Computed values

GGA-PBEsol gives BeCdSeTe in P3m1 a bulk modulus B of 54 GPa. MACE-MPA-0 (machine-learned potential) gives trigonal S3SeW2 in P3m1 (remark: doubtful: it includes the strain energy of another functional's geometry) an enthalpy of formation of -0.72 eV per atom. SevenNet-l3i5 (machine-learned potential) gives rhombohedral HfP2Sr in R-3m a lowest ω_opt(Γ) (< 0 if imaginary) of 79.14 cm⁻¹. GGA-PBEsol predicts that trigonal S3SeZn4 in P3m1 (at 1.5 gigapascals) has a cell volume per atom of 19.6 Å^3/atom. BLYP gives orthorhombic O8SiSn3 in Pmmm (remark: doubtful: it includes the strain energy of another functional's geometry) an enthalpy of formation of -1.50 eV per atom. rev-vdW-DF2 gives orthorhombic Re2SeTe3 in Imm2 a cell volume per atom of 24.1 Å^3/atom. r²SCAN predicts that ScAlN2 in R-3m (remark: doubtful: it includes the strain energy of another functional's geometry) has an enthalpy of formation of -1.76 eV per atom. GGA-PBE predicts that tetragonal O6PbSnSrTi in I-4 (biaxial ε∥ = -0.75%, (100) plane) has a hole eff. mass (directional harmonic avg.) of 1.274 m0. GGA-PBE gives cubic HgLu in Pm-3m (same cell size and shape as LuAu) a near-Fermi-level density of states (DOS, window half-width ≈ 0.2 eV) of 0.735 states/eV per atom, an average vF of 4.871 10⁵ m/s, a Hill shear modulus of 36.80 GPa, a Young's modulus E in the Hill approximation of 99.39 GPa, an elastic stiffness c11 of 135.2 GPa and an elastic stiffness c12 of 98.68 GPa. HSE06@PBE gives PbSi5N8 in Pm a calculated smallest valence-to-conduction band gap at the same k-point of 3.115 eV. r²SCAN gives Zn6SnO8 in Fm-3m a calculated band gap Eg of 1.74 eV. DFT-LDA predicts that monoclinic BaHfLa2O6 in P21/c has a cell volume per atom of 15.6 Å^3/atom. GGA-PBEsol gives orthorhombic NbP2Ta in Imm2 (biaxial ε∥ = +1%, (010) plane) a cell volume per atom of 15.8 Å^3/atom. PET-OMat-S (machine-learned potential) gives CuAuTe in Cmcm a cell volume per atom of 23.5 Å^3/atom. GLLB-SC gives tetragonal Ba2O6TiZr in P4/mmm (uniaxial strain ε = -1% along [001]) a calculated smallest valence-to-conduction band gap at the same k-point of 4.615 eV. GGA-PBEsol gives monoclinic LiNiO2 in C2/m (biaxial ε∥ = +4.5%, (100) plane) a calculated band gap Eg of 0.00 eV. As measured, unstrained LiNiO2 (R-3m) has a band gap of 0.4 eV (powder).